MgHg5S2Te4 (P3m1) | r2SCAN | elastic stiffness coefficient c44: 11.27 GPa | ν_H: 0.360 | longitudinal sound velocity v_l (polycrystalline): 2.957 km/s | aggregate shear-wave velocity V_S: 1.383 km/s | elastic-constant Debye temperature T_D: 146.1 K
MnCo5Sb (P4/mmm) | PBEsol | mean density of states in a window of roughly ±0.2 eV centred on E_F: 1.230 states/eV per atom | spin polarisation in the vicinity of the Fermi level: 28.27 % | highest spin moment of any atom: 1.410 Bohr magnetons | magnetocrystalline anisotropy energy E_MCA (positive favors an easy axis): -0.003 meV/atom | MAE density (easy axis if positive): -0.037 MJ/m³ | μ_orb of the most magnetic element: 0.017 Bohr magnetons
InAl5As4Bi2 (P3m1, trigonal) | PET-OMAD-S (machine-learned potential) | Voigt–Reuss–Hill shear modulus: 22.36 GPa | Young's modulus E in the Hill approximation: 58.93 GPa | elastic stiffness coefficient c11: 80.97 GPa | elastic stiffness coefficient c12: 40.62 GPa | elastic stiffness coefficient c13: 34.42 GPa | elastic stiffness coefficient c33: 107.1 GPa
Sn4C3O (R-3m, rhombohedral) | MACE-MPA-0 (machine-learned potential) | frequency of the lowest Γ-point optical mode (negative values denote imaginary frequencies): -137.5 cm^-1
In2Ga2Te3Se3 (Cm, monoclinic) | AK13 (remark: doubtful) | mean high-frequency relative permittivity: 7.760 | directionally averaged long-wavelength refractive index: 2.786
LaRuMnSi2 (I-4m2, tetragonal) | HSE06 | computed bandgap energy: 0.00 eV
InGa6N7 (R3m, rhombohedral), -1.5% [1-100] uniaxial strain, lateral dimensions fixed | PBEsol | effective mass of electrons: 0.13 m0
chalcopyrite CuGaS2 (I-42d, tetragonal), -3.6% biaxial strain parallel to (110) | LDA | volume per atom: 17.3 A^3/atom; vs expt.: unstrained CuGaS2 (I-42d): volume 18.72 Å³/atom (diffraction)
CaVIrGe2 (I-4m2, tetragonal) | HISS | mean density of states in a window of roughly ±0.2 eV centred on E_F: 0.279 states/eV per atom | spin polarisation in the vicinity of the Fermi level: 14.49 % | highest spin moment of any atom: 2.131 Bohr magnetons
ScTi2MnO6 (R3, rhombohedral) | SevenNet-l3i5 (machine-learned potential) | Voigt–Reuss–Hill shear modulus: 55.62 GPa | Young's modulus E in the Hill approximation: 150.4 GPa | elastic stiffness coefficient c11: 265.7 GPa | elastic stiffness coefficient c12: 153.2 GPa | elastic stiffness coefficient c13: 122.4 GPa | elastic stiffness coefficient c33: 215.6 GPa
Ba6Pt5O15 (R32, rhombohedral) | r2SCAN | formation energy: -1.75 eV atom⁻¹
BaSn2O3 (C2/c), at 1 GPa | HSE06 | volume per atom: 20.5 A^3/atom